Simulation summary

According to r2SCAN, Ta3Si4Ge2 in C2, No. 5 (keeping the V3Si4Ge2 lattice) has a mean nearest-neighbour (NN) spacing of 2.490 Å and an average distance from the Ta site to its 10 nearest neighbors of 2.611 Å. According to TM, BiSb5Se6Te3 in P3m1 has an average electron effective mass of 0.16 mₑ. Measurements on unstrained Ca3SiO (Imma) find a band gap of 0.87 eV (powder, diffuse reflectance). According to HSE06, Ca3SiO in Imma, No. 74 (+1% uniaxial strain parallel to [010]) has a calculated bandgap of 0.57 eV. According to PBEsol, LaV2O6 (lanthanum vanadium oxide) in C2/m, No. 12 ((010) biaxial strain, ε = -1.5%) has a unit-cell parameter a of 10.57 Å, a b of 3.825 Å, a length of lattice vector c of 6.783 Å, a calculated density of 4.220 g/cm³, a mean nearest-neighbour (NN) spacing of 1.808 Å and a distance from vanadium to the closest atom in its first coordination shell of 1.641 Å. According to PBEsol, VPd3 in Fmmm (+2% biaxial strain in the (001) plane, other dimensions held) (remark: doubtful) has an E_strain of 15.15 meV per atom. According to r2SCAN, K3Ca2F7 in I4/mmm has a calculated E_g (direct) of 6.888 eV. According to SevenNet-0 (machine-learned potential), antiperovskite Ca3SnO has a K_0 of 53 GPa. At the LDA level, the Nb-Mo compound NbMo3 in Immm, No. 71 shows a DOS near E_F (about ±0.2 eV) of 0.519 states/eV per atom and an average v_F of 7.490 10⁵ m/s. According to r2SCAN, the Sr-Ag-Cu compound Sr4AgCu3 in Pmm2, No. 25 (+1% uniaxial strain parallel to [100]) has a unit-cell parameter a of 4.499 Å, a b of 4.497 Å, a length of lattice vector c of 11.56 Å, a calculated density of 4.606 g/cm³, a mean nearest-neighbour (NN) spacing of 2.895 Å and a distance from copper to the closest atom in its first coordination shell of 2.525 Å. At the optB88-vdW level, CdI2-type HfTe2 shows a DOS near E_F (about ±0.2 eV) of 0.208 states/eV per atom and an average v_F of 3.629 10⁵ m/s. In experiments on unstrained FeSn2 (CuAl2 type, I4/mcm), a = 6.5, c = 5.31 Å (X-ray diffraction). According to PBEsol, FeSn2 in I4/mcm (-1.6% biaxial strain in the (001) plane) has a unit-cell parameter a of 6.331 Å, a length of lattice vector c of 5.300 Å, a calculated density of 9.170 g/cm³, a mean nearest-neighbour (NN) spacing of 2.693 Å, a distance from tin to the closest atom in its first coordination shell of 2.715 Å and a largest Sn–ligand distance in the first coordination shell of 3.360 Å. At the PBEsol+D3 level, Na2InBO4 in I-4 shows an average electron effective mass of 0.41 mₑ. According to PBEsol, Zr2BN in Cmcm, No. 63 has a cell volume per atom of 12.6 Å3/atom. At the r2SCAN level, SrWF6 (strontium tungsten fluoride) in P312, No. 149 shows a calculated bandgap of 0.00 eV. At the r2SCAN+rVV10 level, Cr2Ga2Se5 (chromium gallium selenide) in P-3m1, No. 164 shows an elastic modulus C33 of 58.77 GPa, an elastic modulus C44 of 13.90 GPa, a largest atomic spin magnetic moment of 3.704 μB, an element-resolved orbital moment for the most magnetic element of -0.002 μB and a VRH Poisson's ratio of 0.292. According to SOGGA, Mn2Co3Si (manganese cobalt silicide) in P6_3/mmc, No. 194 has a calculated bandgap of 0.00 eV. According to OFR2, C15H7Cl2N4O2 in P21/c has an average electron effective mass of 1.06 mₑ. At the r2SCAN+rVV10 level, InZnI3 (indium zinc iodide) in C2/m, No. 12 shows a calculated E_g (direct) of 2.950 eV. According to PBEsol, the Cs-Cd-Bi compound CsCd4Bi3 in P4/mmm, No. 123 (remark: doubtful: it relaxed to a cell whose proportions differ from the given one's by over 8%) has a DOS near E_F (about ±0.2 eV) of 0.226 states/eV per atom, a G_H of 5.30 GPa, a VRH Young's modulus of 14.96 GPa, an elastic modulus C11 of 37.65 GPa, an elastic modulus C12 of 24.16 GPa and an elastic modulus C13 of 25.57 GPa. Experimentally, unstrained TlNiF3 (6H, P63/mmc) has a saturation moment per atom of 0.084 μB (77 K). According to r2SCAN+rVV10, cubic perovskite TlNiF3 in Pm-3m (+2% biaxial strain in the (110) plane) has a net magnetization of 0.00 μB/atom. At the PBEsol+D3(BJ) level, Sn3S (tin sulfide) in Pmm2, No. 25 shows a cell volume per atom of 24.8 Å3/atom. At the mBEEF level, Pd3TaTeSe7 in Pm, No. 6 (uniaxial [001] strain of +2.4%, laterally clamped) shows a DOS near E_F (about ±0.4 eV) of 0.357 states/eV per atom. According to PBEsol, the Fe-Ag compound Fe8Ag in I4/mmm, No. 139 has a net magnetization of 2.16 μB/atom. At the PBEsol level, InAlP2 in P3m1 (on the lattice of InAlAs2) shows a harmonic average of the effective mass of holes over crystal directions of 0.215 mₑ.